Calculated properties

formula & space group & system & theory & remark & result & measured \\
\hline
InGa$_3$N$_4$ & Pmm2 & O at the N position (next to 2 Ga and 2 In), 1/16 substitution & r2SCAN meta-GGA & - & calculated largest energy gap near the Fermi level 1.131 eV; calculated occupied-unoccupied gap 0.000 eV & InGa3N4 (alloy, P63mc): band gap = 2.55 eV (film, 105 nm, 295 K, optical transmission) \\
4H-GaSe & - & Pb at the Ga position (site 2 of 4), 1/24 substitution & DFT-LDA & doubtful & calculated largest energy gap near the Fermi level 0.229 eV & GaSe (P63mc): band gap = 2.3 eV (film, 3 layers, 77 K, scanning tunnelling spectroscopy) \\
RbFeSe$_2$ & C2/c & neutral Se monovacancy, 32 atoms per supercell & r2SCAN meta-GGA & - & calculated largest energy gap near the Fermi level 0.948 eV; calculated occupied-unoccupied gap 0.948 eV & - \\
Mg$_2$Co$_3$CuO$_8$ & R3m & - & r2SCAN meta-GGA & - & calculated largest energy gap near the Fermi level 0.856 eV; calculated occupied-unoccupied gap 0.067 eV & - \\
Cs2TaOCl5 & I4mm & neutral Ar interstitial, 36-atom cell & LC-ωPBE & - & calculated largest energy gap near the Fermi level 9.773 eV; calculated occupied-unoccupied gap 9.773 eV & - \\
chalcopyrite-type CuPN$_2$ & - & - & DD-r²SCANH & - & calculated largest energy gap near the Fermi level 3.544 eV; calculated occupied-unoccupied gap 3.544 eV & - \\
GaAlNP & Cm & - & HSE06 hybrid DFT & - & calculated largest energy gap near the Fermi level 0.911 eV; calculated occupied-unoccupied gap 0.911 eV & - \\
Ca$_3$C$_3$Cl$_2$ & Cmcm & Sr at the Ca position (8-fold site), 1/12 substitution & HSE06 hybrid DFT & - & calculated largest energy gap near the Fermi level 2.021 eV; calculated occupied-unoccupied gap 2.021 eV & - \\
TiMo$_2$S$_5$Se & - & As at the S position (site 1 of 5) in a sheet, 1/15 substitution & HSE06 hybrid DFT & - & calculated largest energy gap near the Fermi level 0.918 eV; calculated occupied-unoccupied gap 0.000 eV & - \\
CuBC$_4$N$_4$ & P-43m & - & HSE06 hybrid DFT & - & calculated largest energy gap near the Fermi level 4.820 eV; calculated occupied-unoccupied gap 4.820 eV & - \\
CdCoC$_2$O$_6$ & R-3 & S at the O position, 1/24 substitution & HSE06 hybrid DFT & - & calculated largest energy gap near the Fermi level 4.061 eV; calculated occupied-unoccupied gap 4.061 eV; net magnetic moment of the simulation cell (spin only) 12 μB; largest atomic spin magnetic moment 2.733 μB & - \\
Mg$_2$In$_3$GaO$_8$ & R-3m & Pb at the In position, 1/12 substitution & r2SCAN meta-GGA & - & calculated largest energy gap near the Fermi level 1.691 eV; calculated occupied-unoccupied gap 0.000 eV & - \\
In$_3$AlN$_4$ & Pmn2$_1$ & - & r²SCAN+D3(BJ)-ATM & - & calculated largest energy gap near the Fermi level 0.666 eV; calculated occupied-unoccupied gap 0.666 eV & - \\
CuCNS & P63mc & - & HSE06 hybrid DFT & - & calculated largest energy gap near the Fermi level 3.229 eV; calculated occupied-unoccupied gap 3.229 eV & band gap = 3.6 eV \\
LiCu$_2$SbSe$_4$ & I-42m & - & HSE06 hybrid DFT & doubtful & calculated largest energy gap near the Fermi level 0.938 eV & - \\
Ge$_2$Si$_3$ & I-4m2 & neutral Ge self-interstitial, 50 atoms per supercell & GFN1-xTB (tight binding) & - & calculated largest energy gap near the Fermi level 0.248 eV; calculated occupied-unoccupied gap 0.000 eV & - \\